Calculated properties

With MEAM (force field), we obtain for B2 NiMn ((001) in-plane biaxial strain of +2%) a volume per atom of 11.6 Å³ per atom. When unstrained NiMn (Pm-3m) is measured, the volume is 13.23 Å³/atom (diffraction). Calculations on Na3As-type Rb3As (P63/mmc) (+1% biaxial strain in the (0001) plane) with PBE+D4 yield an E(ε) − E(0) of 0.831 meV/atom and an average of the two in-plane principal stresses (tension taken as positive) of 0.260 GPa. With DFT (r2SCAN), we obtain for Si2CGe (P3m1) (-1.5% uniaxial strain along [0001]) a volume per atom of 15.1 Å³ per atom. With DFT (PBEsol), we obtain for PtSi (Pnma) (on the lattice of NiSi) a min. optical phonon freq. at Γ (imag. as negative) of 87.47 cm⁻¹. With optB88-vdW, we obtain for VMoN2 (R-3m, rhombohedral) (same cell size and shape as ZrMoN2) an electronic density of states near the Fermi level (within about 0.2 eV) of 1.000 states/eV per atom, an average band velocity magnitude at EF of 2.501 10⁵ m/s, a spin polarization near the Fermi level of 43.97 % and a highest spin moment of any atom of 1.649 μ_B. Calculations on WMn22B6 (F-43m, cubic) with DFT (PBE) yield a highest spin moment of any atom of 2.620 μ_B. With MACE-MPA-0 (machine-learned potential), we obtain for HfNbN2 (P-6m2, hexagonal) a min. optical phonon freq. at Γ (imag. as negative) of 150.5 cm⁻¹. Calculations on SnGe (P3m1) (-3.6% uniaxial strain along [0001]) with GFN1-xTB (tight binding) yield a volume per atom of 28.2 Å³ per atom. Calculations on NbGe2 (I4/mmm, tetragonal) with MS2 yield a computed electronic band gap of 0.00 eV. As measured, NbGe2 (phase not stated) has a band gap of 0 eV (metallic, no gap). Calculations on Mn3SnN (R-3m, rhombohedral) with DFT (PBE) yield a volume per atom of 12.6 Å³ per atom. With DFT (PBE), we obtain for Chevrel phase Mo6FeSe8 a total magnetic moment per atom of 0.24 Bohr magnetons per atom. With TPSS, we obtain for BaAs2 (P6/mmm, hexagonal) (same cell size and shape as BaSi2) an electronic density of states near the Fermi level (within about 0.2 eV) of 0.325 states/eV per atom.